Calculated properties

Formula, Symmetry, measured, Theory, Result
FeZrF7, "Fddd, #70", -, "PET-OMat, harmonic, on a structure that the potential relaxed and DFT didn't", "lowest zone-center optical phonon frequency (MLIP, imaginary shown as negative) 39 cm^-1; ω_max(Γ) (MLIP, no LO-TO splitting) 636 cm^-1; lowest phonon frequency at cell-doubling wavevectors from a machine-learning potential (negative if imaginary) 40 cm^-1; largest imaginary phonon frequency from a machine-learning potential (given as negative, 0 if none) 0 cm^-1; highest phonon frequency from a machine-learned interatomic potential 650 cm^-1; ⟨ω_ph⟩ (ML potential) 282 cm^-1"
GaTiN, "P4/nmm, #129", -, "PET-MAD, harmonic, on a structure that the potential relaxed and DFT didn't", "lowest zone-center optical phonon frequency (MLIP, imaginary shown as negative) 8 cm^-1; ω_max(Γ) (MLIP, no LO-TO splitting) 554 cm^-1; lowest phonon frequency at cell-doubling wavevectors from a machine-learning potential (negative if imaginary) -86 cm^-1; largest imaginary phonon frequency from a machine-learning potential (given as negative, 0 if none) -86 cm^-1; highest phonon frequency from a machine-learned interatomic potential 592 cm^-1"
ScTa3N6, "Ia-3, #206", -, "PET-MAD, harmonic, on a structure that the potential relaxed and DFT didn't", "lowest zone-center optical phonon frequency (MLIP, imaginary shown as negative) 97 cm^-1; ω_max(Γ) (MLIP, no LO-TO splitting) 796 cm^-1; lowest phonon frequency at cell-doubling wavevectors from a machine-learning potential (negative if imaginary) 69 cm^-1; largest imaginary phonon frequency from a machine-learning potential (given as negative, 0 if none) 0 cm^-1; highest phonon frequency from a machine-learned interatomic potential 809 cm^-1; ⟨ω_ph⟩ (ML potential) 391 cm^-1"
CuHfVO5, "Pnma, #62", -, "PET-MAD, harmonic, on a structure that the potential relaxed and DFT didn't", "lowest zone-center optical phonon frequency (MLIP, imaginary shown as negative) -73 cm^-1; ω_max(Γ) (MLIP, no LO-TO splitting) 879 cm^-1; lowest phonon frequency at cell-doubling wavevectors from a machine-learning potential (negative if imaginary) -70 cm^-1; largest imaginary phonon frequency from a machine-learning potential (given as negative, 0 if none) -73 cm^-1; highest phonon frequency from a machine-learned interatomic potential 905 cm^-1"
Ni2TeS2, "P3, #143", -, "PET-OMat, harmonic, on a structure that the potential relaxed and DFT didn't", "lowest zone-center optical phonon frequency (MLIP, imaginary shown as negative) 14 cm^-1; ω_max(Γ) (MLIP, no LO-TO splitting) 400 cm^-1; lowest phonon frequency at cell-doubling wavevectors from a machine-learning potential (negative if imaginary) 8 cm^-1; largest imaginary phonon frequency from a machine-learning potential (given as negative, 0 if none) 0 cm^-1; highest phonon frequency from a machine-learned interatomic potential 408 cm^-1; ⟨ω_ph⟩ (ML potential) 209 cm^-1"
Ti2CrSn4, "Pbcm, #57", -, "PET-OMat, harmonic, on a structure that the potential relaxed and DFT didn't", "lowest zone-center optical phonon frequency (MLIP, imaginary shown as negative) -18 cm^-1; ω_max(Γ) (MLIP, no LO-TO splitting) 267 cm^-1; lowest phonon frequency at cell-doubling wavevectors from a machine-learning potential (negative if imaginary) -18 cm^-1; largest imaginary phonon frequency from a machine-learning potential (given as negative, 0 if none) -18 cm^-1; highest phonon frequency from a machine-learned interatomic potential 267 cm^-1"
AgCu2AsO4, P-421c, -, "PET-MAD, harmonic, on a structure that the potential relaxed and DFT didn't", "lowest zone-center optical phonon frequency (MLIP, imaginary shown as negative) -30 cm^-1; ω_max(Γ) (MLIP, no LO-TO splitting) 773 cm^-1; lowest phonon frequency at cell-doubling wavevectors from a machine-learning potential (negative if imaginary) -24 cm^-1; largest imaginary phonon frequency from a machine-learning potential (given as negative, 0 if none) -30 cm^-1; highest phonon frequency from a machine-learned interatomic potential 778 cm^-1"
Bi2CoSnO6, "C2/c, #15", -, "PET-OMat, harmonic, on a structure that the potential relaxed and DFT didn't", "lowest zone-center optical phonon frequency (MLIP, imaginary shown as negative) 46 cm^-1; ω_max(Γ) (MLIP, no LO-TO splitting) 594 cm^-1; lowest phonon frequency at cell-doubling wavevectors from a machine-learning potential (negative if imaginary) 34 cm^-1; largest imaginary phonon frequency from a machine-learning potential (given as negative, 0 if none) 0 cm^-1; highest phonon frequency from a machine-learned interatomic potential 604 cm^-1; ⟨ω_ph⟩ (ML potential) 277 cm^-1"
BaLa5Ga3, "P4, #75", -, "PET-OMat, harmonic, on a structure that the potential relaxed and DFT didn't", "lowest zone-center optical phonon frequency (MLIP, imaginary shown as negative) -21 cm^-1; ω_max(Γ) (MLIP, no LO-TO splitting) 169 cm^-1; lowest phonon frequency at cell-doubling wavevectors from a machine-learning potential (negative if imaginary) -21 cm^-1; largest imaginary phonon frequency from a machine-learning potential (given as negative, 0 if none) -21 cm^-1; highest phonon frequency from a machine-learned interatomic potential 169 cm^-1"
Ti2Ge2O5, "P-4m2, #115", -, "PET-MAD, harmonic, on a structure that the potential relaxed and DFT didn't", "lowest zone-center optical phonon frequency (MLIP, imaginary shown as negative) 14 cm^-1; ω_max(Γ) (MLIP, no LO-TO splitting) 734 cm^-1; lowest phonon frequency at cell-doubling wavevectors from a machine-learning potential (negative if imaginary) 7 cm^-1; largest imaginary phonon frequency from a machine-learning potential (given as negative, 0 if none) 0 cm^-1; highest phonon frequency from a machine-learned interatomic potential 775 cm^-1; ⟨ω_ph⟩ (ML potential) 347 cm^-1"
Cu3GeO5, "P2/m, #10", -, "PET-OMat, harmonic, on a structure that the potential relaxed and DFT didn't", "lowest zone-center optical phonon frequency (MLIP, imaginary shown as negative) 11 cm^-1; ω_max(Γ) (MLIP, no LO-TO splitting) 813 cm^-1; lowest phonon frequency at cell-doubling wavevectors from a machine-learning potential (negative if imaginary) 5 cm^-1; largest imaginary phonon frequency from a machine-learning potential (given as negative, 0 if none) 0 cm^-1; highest phonon frequency from a machine-learned interatomic potential 832 cm^-1; ⟨ω_ph⟩ (ML potential) 337 cm^-1"
Sc3RhB2, "Pmmm, #47", -, "PET-OMat, harmonic, on a structure that the potential relaxed and DFT didn't", "lowest zone-center optical phonon frequency (MLIP, imaginary shown as negative) 10 cm^-1; ω_max(Γ) (MLIP, no LO-TO splitting) 764 cm^-1; lowest phonon frequency at cell-doubling wavevectors from a machine-learning potential (negative if imaginary) 5 cm^-1; largest imaginary phonon frequency from a machine-learning potential (given as negative, 0 if none) 0 cm^-1; highest phonon frequency from a machine-learned interatomic potential 769 cm^-1; ⟨ω_ph⟩ (ML potential) 316 cm^-1"
Co4Si3, "R-3, #148", -, "PET-OMat, harmonic, on a structure that the potential relaxed and DFT didn't", "lowest zone-center optical phonon frequency (MLIP, imaginary shown as negative) 124 cm^-1; ω_max(Γ) (MLIP, no LO-TO splitting) 417 cm^-1; lowest phonon frequency at cell-doubling wavevectors from a machine-learning potential (negative if imaginary) 74 cm^-1; largest imaginary phonon frequency from a machine-learning potential (given as negative, 0 if none) 0 cm^-1; highest phonon frequency from a machine-learned interatomic potential 417 cm^-1; ⟨ω_ph⟩ (ML potential) 256 cm^-1"
K4BN2Cl, "P21/c, #14", -, "PET-MAD, harmonic, on a structure that the potential relaxed and DFT didn't", "lowest zone-center optical phonon frequency (MLIP, imaginary shown as negative) 33 cm^-1; ω_max(Γ) (MLIP, no LO-TO splitting) 1721 cm^-1; lowest phonon frequency at cell-doubling wavevectors from a machine-learning potential (negative if imaginary) 16 cm^-1; largest imaginary phonon frequency from a machine-learning potential (given as negative, 0 if none) 0 cm^-1; highest phonon frequency from a machine-learned interatomic potential 1724 cm^-1; ⟨ω_ph⟩ (ML potential) 275 cm^-1"
Hf2PNS, "P3m1, #156", -, "PET-MAD, harmonic, on a structure that the potential relaxed and DFT didn't", "lowest zone-center optical phonon frequency (MLIP, imaginary shown as negative) 5 cm^-1; ω_max(Γ) (MLIP, no LO-TO splitting) 625 cm^-1; lowest phonon frequency at cell-doubling wavevectors from a machine-learning potential (negative if imaginary) 1 cm^-1; largest imaginary phonon frequency from a machine-learning potential (given as negative, 0 if none) 0 cm^-1; highest phonon frequency from a machine-learned interatomic potential 684 cm^-1; ⟨ω_ph⟩ (ML potential) 272 cm^-1"
TeO2 (tellurium dioxide), "P31m, #157", "TeO2 (P41212): highest zone-centre phonon 786 cm⁻¹ (at 85 K, by Raman scattering, on a single crystal)", "a learned potential, harmonic, on a structure that the potential relaxed and DFT didn't", "lowest zone-center optical phonon frequency (MLIP, imaginary shown as negative) 88 cm^-1; ω_max(Γ) (MLIP, no LO-TO splitting) 787 cm^-1; lowest phonon frequency at cell-doubling wavevectors from a machine-learning potential (negative if imaginary) -83 cm^-1; largest imaginary phonon frequency from a machine-learning potential (given as negative, 0 if none) -106 cm^-1; highest phonon frequency from a machine-learned interatomic potential 811 cm^-1"
YBiSnO6, "P321, #150", -, "PET-MAD, harmonic, on a structure that the potential relaxed and DFT didn't", "lowest zone-center optical phonon frequency (MLIP, imaginary shown as negative) 89 cm^-1; ω_max(Γ) (MLIP, no LO-TO splitting) 676 cm^-1; lowest phonon frequency at cell-doubling wavevectors from a machine-learning potential (negative if imaginary) 56 cm^-1; largest imaginary phonon frequency from a machine-learning potential (given as negative, 0 if none) 0 cm^-1; highest phonon frequency from a machine-learned interatomic potential 695 cm^-1; ⟨ω_ph⟩ (ML potential) 344 cm^-1"
ScGaO, P-3, -, "PET-MAD, harmonic, on a structure that the potential relaxed and DFT didn't", "lowest zone-center optical phonon frequency (MLIP, imaginary shown as negative) 23 cm^-1; ω_max(Γ) (MLIP, no LO-TO splitting) 665 cm^-1; lowest phonon frequency at cell-doubling wavevectors from a machine-learning potential (negative if imaginary) 12 cm^-1; largest imaginary phonon frequency from a machine-learning potential (given as negative, 0 if none) 0 cm^-1; highest phonon frequency from a machine-learned interatomic potential 665 cm^-1; ⟨ω_ph⟩ (ML potential) 264 cm^-1"
Al4GeC2, "Fd-3m, #227", -, "PET-MAD, harmonic, on a structure that the potential relaxed and DFT didn't", "lowest zone-center optical phonon frequency (MLIP, imaginary shown as negative) 161 cm^-1; ω_max(Γ) (MLIP, no LO-TO splitting) 730 cm^-1; lowest phonon frequency at cell-doubling wavevectors from a machine-learning potential (negative if imaginary) 111 cm^-1; largest imaginary phonon frequency from a machine-learning potential (given as negative, 0 if none) 0 cm^-1; highest phonon frequency from a machine-learned interatomic potential 732 cm^-1; ⟨ω_ph⟩ (ML potential) 366 cm^-1"
Ga3N2, P3m1, -, "PET-MAD, harmonic, on a structure that the potential relaxed and DFT didn't", "lowest zone-center optical phonon frequency (MLIP, imaginary shown as negative) 8 cm^-1; ω_max(Γ) (MLIP, no LO-TO splitting) 710 cm^-1; lowest phonon frequency at cell-doubling wavevectors from a machine-learning potential (negative if imaginary) -70 cm^-1; largest imaginary phonon frequency from a machine-learning potential (given as negative, 0 if none) -70 cm^-1; highest phonon frequency from a machine-learned interatomic potential 718 cm^-1"
layered perovskite strontium orthotitanate, -, "highest zone-centre phonon 578 cm⁻¹ (powder, Raman)", "a learned potential, harmonic, on a structure that the potential relaxed and DFT didn't", "lowest zone-center optical phonon frequency (MLIP, imaginary shown as negative) 123 cm^-1; ω_max(Γ) (MLIP, no LO-TO splitting) 580 cm^-1; lowest phonon frequency at cell-doubling wavevectors from a machine-learning potential (negative if imaginary) 72 cm^-1; largest imaginary phonon frequency from a machine-learning potential (given as negative, 0 if none) 0 cm^-1; highest phonon frequency from a machine-learned interatomic potential 842 cm^-1; ⟨ω_ph⟩ (ML potential) 307 cm^-1"
VCuSi2, P4/nmm, -, "PET-MAD, harmonic, on a structure that the potential relaxed and DFT didn't", "lowest zone-center optical phonon frequency (MLIP, imaginary shown as negative) 142 cm^-1; ω_max(Γ) (MLIP, no LO-TO splitting) 437 cm^-1; lowest phonon frequency at cell-doubling wavevectors from a machine-learning potential (negative if imaginary) 78 cm^-1; largest imaginary phonon frequency from a machine-learning potential (given as negative, 0 if none) 0 cm^-1; highest phonon frequency from a machine-learned interatomic potential 473 cm^-1; ⟨ω_ph⟩ (ML potential) 261 cm^-1"
Zr3CoZn, Pmc21, -, "PET-OMat, harmonic, on a structure that the potential relaxed and DFT didn't", "lowest zone-center optical phonon frequency (MLIP, imaginary shown as negative) 65 cm^-1; ω_max(Γ) (MLIP, no LO-TO splitting) 203 cm^-1; lowest phonon frequency at cell-doubling wavevectors from a machine-learning potential (negative if imaginary) -3 cm^-1; highest phonon frequency from a machine-learned interatomic potential 207 cm^-1"
CaMo4Au2, Cmmm, -, "PET-MAD, harmonic, on a structure that the potential relaxed and DFT didn't", "lowest zone-center optical phonon frequency (MLIP, imaginary shown as negative) 6 cm^-1; ω_max(Γ) (MLIP, no LO-TO splitting) 234 cm^-1; lowest phonon frequency at cell-doubling wavevectors from a machine-learning potential (negative if imaginary) -48 cm^-1; largest imaginary phonon frequency from a machine-learning potential (given as negative, 0 if none) -48 cm^-1; highest phonon frequency from a machine-learned interatomic potential 275 cm^-1"
Cu5Te2F, "P-3m1, #164", -, "PET-MAD, harmonic, on a structure that the potential relaxed and DFT didn't", "lowest zone-center optical phonon frequency (MLIP, imaginary shown as negative) -66 cm^-1; ω_max(Γ) (MLIP, no LO-TO splitting) 490 cm^-1; lowest phonon frequency at cell-doubling wavevectors from a machine-learning potential (negative if imaginary) -63 cm^-1; largest imaginary phonon frequency from a machine-learning potential (given as negative, 0 if none) -66 cm^-1; highest phonon frequency from a machine-learned interatomic potential 494 cm^-1"
BiAsS3, "Pnma, #62", -, "PET-MAD, harmonic, on a structure that the potential relaxed and DFT didn't", "lowest zone-center optical phonon frequency (MLIP, imaginary shown as negative) -18 cm^-1; ω_max(Γ) (MLIP, no LO-TO splitting) 362 cm^-1; lowest phonon frequency at cell-doubling wavevectors from a machine-learning potential (negative if imaginary) 18 cm^-1; largest imaginary phonon frequency from a machine-learning potential (given as negative, 0 if none) -18 cm^-1; highest phonon frequency from a machine-learned interatomic potential 369 cm^-1"
NiIn2O5, "C2/m, #12", -, "PET-MAD, harmonic, on a structure that the potential relaxed and DFT didn't", "lowest zone-center optical phonon frequency (MLIP, imaginary shown as negative) 117 cm^-1; ω_max(Γ) (MLIP, no LO-TO splitting) 681 cm^-1; lowest phonon frequency at cell-doubling wavevectors from a machine-learning potential (negative if imaginary) 70 cm^-1; largest imaginary phonon frequency from a machine-learning potential (given as negative, 0 if none) 0 cm^-1; highest phonon frequency from a machine-learned interatomic potential 703 cm^-1; ⟨ω_ph⟩ (ML potential) 378 cm^-1"
In2SbSe5, "Pm, #6", -, "PET-MAD, harmonic, on a structure that the potential relaxed and DFT didn't", "lowest zone-center optical phonon frequency (MLIP, imaginary shown as negative) 9 cm^-1; ω_max(Γ) (MLIP, no LO-TO splitting) 268 cm^-1; lowest phonon frequency at cell-doubling wavevectors from a machine-learning potential (negative if imaginary) -16 cm^-1; largest imaginary phonon frequency from a machine-learning potential (given as negative, 0 if none) -16 cm^-1; highest phonon frequency from a machine-learned interatomic potential 268 cm^-1"
AsF, P21, -, "PET-MAD, harmonic, on a structure that the potential relaxed and DFT didn't", "lowest zone-center optical phonon frequency (MLIP, imaginary shown as negative) 2 cm^-1; ω_max(Γ) (MLIP, no LO-TO splitting) 700 cm^-1; lowest phonon frequency at cell-doubling wavevectors from a machine-learning potential (negative if imaginary) 1 cm^-1; highest phonon frequency from a machine-learned interatomic potential 700 cm^-1"
Y2Ge, "I212121, #24", -, "PET-OMat, harmonic, on a structure that the potential relaxed and DFT didn't", "lowest zone-center optical phonon frequency (MLIP, imaginary shown as negative) 13 cm^-1; ω_max(Γ) (MLIP, no LO-TO splitting) 214 cm^-1; lowest phonon frequency at cell-doubling wavevectors from a machine-learning potential (negative if imaginary) 3 cm^-1; largest imaginary phonon frequency from a machine-learning potential (given as negative, 0 if none) 0 cm^-1; highest phonon frequency from a machine-learned interatomic potential 214 cm^-1; ⟨ω_ph⟩ (ML potential) 127 cm^-1"
BaZnTi2N4, "P-62c, #190", -, "PET-MAD, harmonic, on a structure that the potential relaxed and DFT didn't", "lowest zone-center optical phonon frequency (MLIP, imaginary shown as negative) -67 cm^-1; ω_max(Γ) (MLIP, no LO-TO splitting) 886 cm^-1; lowest phonon frequency at cell-doubling wavevectors from a machine-learning potential (negative if imaginary) -46 cm^-1; largest imaginary phonon frequency from a machine-learning potential (given as negative, 0 if none) -67 cm^-1; highest phonon frequency from a machine-learned interatomic potential 893 cm^-1"
Mg5CrAs4, P-3m1, -, "PET-OMat, harmonic, on a structure that the potential relaxed and DFT didn't", "lowest zone-center optical phonon frequency (MLIP, imaginary shown as negative) 4 cm^-1; ω_max(Γ) (MLIP, no LO-TO splitting) 287 cm^-1; lowest phonon frequency at cell-doubling wavevectors from a machine-learning potential (negative if imaginary) -2 cm^-1; highest phonon frequency from a machine-learned interatomic potential 341 cm^-1"